Computed values

- rhombohedral Se3TeW2 in R3m: HSE06 calculated band gap 1.66 eV
- MgAl15Hf7AsO40 in Pm: r2SCAN0 calculated band gap 7.31 eV
- MnCoNiGa in I-4m2: r2SCAN largest atomic moment 3.39 μB, magnetisation 1.29 T, size of the spin polarisation at Fermi level 26 %, lead of parallel spins over the best other order 133 meV per magnetic atom [measured: MnCoNiGa (F-43m): saturation moment per atom = 1.117 μB (5 K, SQUID magnetometry)]
- monoclinic Cd14Se16Sn in Cm: r2SCAN magnetic moment 0.00 μB/atom
- monoclinic Ca2O8Zr3 in C2/m: r2SCAN bulk modulus 122 GPa
- triclinic Al2Ge2KNi2O12Sb in P-1: r2SCAN+U shear modulus 36 GPa, Young's modulus 91 GPa
- monoclinic Bi4KPtRh3Sr in Pm, (001) surface plane: r2SCAN+rVV10 surface energy 0.66 J/m2
- rhombohedral B4C2LaTh in R-3m: PBEsol bulk modulus 167 GPa
- orthorhombic Hf2O6Pb in Pbcn: r2SCAN magnetic moment 0.00 μB/atom
- hexagonal tantalum diboride, compare: mixture: RPBE band gap in RPBE 0.00 eV [measured: band gap = 0 eV (metallic, no gap)]
- monoclinic OsSbSe in P21/c: r2SCAN+rVV10 volume 19.9 Å³/atom
- rhombohedral GaMg6Se7Te7Zn7 in R3, (10-11) surface plane: r2SCAN surface energy 0.47 J/m2
- trigonal Bi8CdO24Sr3 in P-31m: HSE06 calculated band gap 2.26 eV
- Rh8CdZn7Sb8 in R-3m, (0001) surface: r2SCAN (remark: on the Zn side of (0001), next to Sb and Zn) barrier to splitting adsorbed H2 in r2SCAN 0.54 eV, barrier to splitting gaseous H2 in r2SCAN 0.47 eV, energy of H2's fragments side by side in r2SCAN 0.29 eV, transition-state energy for splitting H2 in r2SCAN 0.47 eV
- Mn2Co2GeSi in P1: r2SCAN formation energy -0.37 eV/atom
- rhombohedral Al2CoMn in R-3m: r2SCAN shear modulus 95 GPa, Young's modulus 231 GPa